Computed values

HISS run on CdSnWO6 (P42nm), (100) surface, 9.7 Å film finished: computed E_g^dir = 4.579 eV
optB88-vdW run on (11-20)-oriented In3Al2N2P3 surface (R3m, #160), 5.7-Å-thick slab finished: computed E_g^dir = 0.744 eV
vdW-DF3-opt1 run on (001)-oriented Bi2O2S surface (Pnnm, #58), 5.7-Å-thick slab finished: computed E_g^dir = 0.168 eV
HSE12 run on SrYAuSe3 (P2_1/m, #11) finished: computed E_g^dir = 1.482 eV
N12-SX run on Ba2HfS2Se2 (I4/mmm, #139) finished: computed E_g^dir = 1.481 eV
HSE06 run on (100)-oriented ScSeS surface (P-1, #2), 7.4-Å-thick slab finished: computed E_g^dir = 1.445 eV
HISS run on (11-20)-oriented Ba4N2HBr surface (R-3m, #166), 10.0-Å-thick slab finished: computed E_g^dir = 1.740 eV
HISS run on (100)-oriented Ga4NPAs2 surface (I-42m, #121), 5.3-Å-thick slab finished: computed E_g^dir = 1.058 eV
HISS run on KAuBr3 (C2/m) finished: computed E_g^dir = 1.544 eV
r²SCAN+SOC run on CdHg2SSe2 (Cmc21) (remark: doubtful: the gap is so narrow that the bands may be crossed or inverted) finished: computed E_g^dir = 0.050 eV
r2SCAN run on (100)-oriented Pb2AuI7 surface (P-1, #2), 8.6-Å-thick slab finished: computed E_g^dir = 1.252 eV
HSEsol run on CuPt-ordered GaP0.5As0.5 finished: computed E_g^dir = 1.807 eV [experiment: GaP0.5As0.5 (alloy, F-43m): smallest direct gap = 2.04 eV (polycrystal, 1e+17 carriers per cm³, 300 K, electroreflectance)]
MS2 run on (001)-oriented PbS2 surface (Pnnm, #58), 10.9-Å-thick slab finished: computed E_g^dir = 0.570 eV
HISS run on AgGaTe2 (P2_1/c, #14) finished: computed E_g^dir = 1.659 eV [experiment: AgGaTe2 (I-42d): band gap = 1.32 eV]
HSE06 run on (11-20)-oriented Ga5N2As2Sb surface (R3m, #160), 5.6-Å-thick slab finished: computed E_g^dir = 1.126 eV
AM05 run on (11-20)-oriented CaAlSiH surface (P3m1, #156), 8.2-Å-thick slab finished: computed E_g^dir = 0.812 eV